Formula	Symmetry	Case	Method	Remark	Result	measured
SnGeSi2O8	Cmmm, No. 65	neutral vacancy on the O sublattice (V_O) (next to 1 Ge and 2 Si), 24-atom supercell	PBE	-	average nearest-neighbor outward relaxation at the defect site -0.157 angstrom; maximum host-atom displacement 0.753 angstrom	-
YSc2InN4	R3m, No. 160	neutral vacancy on the Y sublattice (V_Y), 32-atom supercell	PBE+rVV10L	doubtful	net μ_spin per cell 0.468 Bohr magnetons; largest on-site spin moment 0.144 Bohr magnetons	-
Ba2TiTaO6	Cmmm, No. 65	F replacing O (F_O) (next to 2 Ti), on 1 of 18 sublattice sites	PBEsol	-	a 8.056 angstrom; cell parameter along the b axis 8.065 angstrom; cell length c 4.069 angstrom; mean dopant–neighbour distance over the 2 closest atoms 2.198 angstrom; ΔV_atom/V_atom 0.667 %	-
(010) FeCoNi surface	Imm2, No. 44	7.0 Å slab	LDA	-	surface energy per unit area 3.05 J m⁻²	-
FePd	P6_3/mmc, No. 194	-	PBE	-	magnetic moment per atom 1.63 Bohr magnetons per atom	FePd (alloy, Fm-3m): saturation moment per atom = 1.685 μB (magnetic induction)
TlPbI3	Cmcm, No. 63	neutral vacancy on the I sublattice (V_I) (site 2 of 2), 30-atom supercell, elemental reference states	AM05	doubtful: it includes the strain energy of another functional's geometry	E_form 2.31 eV	-
(0001) Lu surface	P6_3/mmc, No. 194	10.7 Å slab	LDA	-	near-Fermi-level density of states (DOS, window half-width ≈ 0.2 eV) 2.103 states/eV per atom	-
L12 NbZn3	-	neutral vacancy on the Nb sublattice (V_Nb), 32-atom supercell	SCAN	-	near-Fermi-level density of states (DOS, window half-width ≈ 0.4 eV) 0.357 states/eV per atom	-
TaSbO5	Pm, No. 6	-	LDA	-	calculated largest eigenvalue gap in the neighborhood of the Fermi level 1.472 eV; calculated gap between the highest occupied and lowest unoccupied levels 1.472 eV	-
Zr2InC MAX phase	P6_3/mmc, No. 194	-	PBE	-	near-Fermi-level density of states (DOS, window half-width ≈ 0.4 eV) 0.334 states/eV per atom	-
ReSTe	I-4m2, No. 119	neutral vacancy on the S sublattice (V_S), 24-atom supercell	PBE	-	average nearest-neighbor outward relaxation at the defect site -0.025 angstrom; maximum host-atom displacement 0.059 angstrom	-
(001) HfZr2N3 surface	Immm, No. 71	9.6 Å slab	PBEsol	-	workfunction 2.81 eV	-
SnSiS2Se2	C2, No. 5	-	r2SCAN	doubtful: it includes the strain energy of another functional's geometry	ΔH_f -0.53 eV per atom	-
HfO2	P42/nmc	neutral Hf vacancy, under +1% of biaxial strain in the (001) plane, 24-atom cell, Hf-rich	MACE-MPA-0 (machine-learned potential)	-	E_form 15.99 eV	-
BiSb3Se3Te3	Cm, No. 8	-	PBE+D3(BJ)	-	ΔH_f -0.21 eV per atom	-
GeSi2N4	R3m, No. 160	-	PBE	-	a 5.616 angstrom; cell length c 13.83 angstrom	-
Co2NiSi6	Immm	-	PBE	-	mean atomic volume 12.9 Å³ per atom	-
GaAl2N3	-	(010) film, about 14 Å thick ({110} on the underlying cubic axes), with Y for the outermost Al	PBEsol	-	CBM depth below vacuum 1.81 eV	-
(010) monoclinic Ga2S3 surface	-	9.5 Å slab	LDA	-	surface energy per unit area 0.62 J m⁻²	-
(11-20) Cd2MgS3 surface	P3m1, No. 156	8.2 Å slab	PBEsol	-	surface energy per unit area 0.48 J m⁻²	-
FeNiP4	P2/m	-	LDA	-	near-Fermi-level density of states (DOS, window half-width ≈ 0.2 eV) 0.197 states/eV per atom; degree of spin polarisation around E_F 19.16 %; largest on-site spin moment 0.626 Bohr magnetons	-
WMoS3Se	Cm, No. 8	2D form, 1L	PET-MAD-S 1.6 (machine-learned potential)	doubtful: it includes the strain energy of another functional's geometry	ΔH_f -0.88 eV per atom	-
ScGeSbTe4	R3m, No. 160	Hg replacing Sb (Hg_Sb), on 1 of 4 sublattice sites	PBE	-	near-Fermi-level density of states (DOS, window half-width ≈ 0.4 eV) 0.145 states/eV per atom	-
(100) alpha-Pt2Si surface	-	9.8 Å slab	PBE	doubtful	near-Fermi-level density of states (DOS, window half-width ≈ 0.2 eV) 0.416 states/eV per atom	-
In3GaO6	R3, No. 146	Zn replacing In (Zn_In) (site 3 of 3), on 1 of 12 sublattice sites	PBE	-	a 5.435 angstrom; cell length c 14.43 angstrom; mean dopant–neighbour distance over the 6 closest atoms 2.179 angstrom; ΔV_atom/V_atom -0.853 %	-
In3Ga2P3As2	Cm	neutral P-on-As antisite (site 1 of 2), 30-atom cell, from the pure elements	r²SCAN+SOC	doubtful: it includes the strain energy of another functional's geometry	E_form 0.01 eV	-
TlGaPAs	R3m	(11-20) surface, 8.3 Å film	HSE06	-	CBM depth below vacuum 3.89 eV	-
Si5Ge3	P-43m, No. 215	-	LDA	-	calculated largest eigenvalue gap in the neighborhood of the Fermi level 0.364 eV; calculated gap between the highest occupied and lowest unoccupied levels 0.364 eV	-
TiSi2O6	C222, No. 21	Sb replacing Si (Sb_Si), dopant: Sb, 25%	LDA	doubtful	cell parameter along the b axis 9.540 angstrom; mean dopant–neighbour distance over the 4 closest atoms 1.963 angstrom; ΔV_atom/V_atom 9.046 %	-
(11-20) TlPb surface	R-3m, No. 166	10.3 Å slab	LDA	-	surface energy per unit area 0.49 J m⁻²	-
Ga4As3Sb	Cm, No. 8	-	PBEsol	-	a 15.21 angstrom; cell parameter along the b axis 4.090 angstrom; cell length c 7.075 angstrom; D_calc 5.327 g/cm3; average nearest-neighbor distance 2.487 angstrom; conventional unit-cell parameter β 117.7 deg	-
K4NaCl5	Immm	(010) surface, 9.2 Å film	HSE06@PBE	-	ionisation energy 7.26 eV	-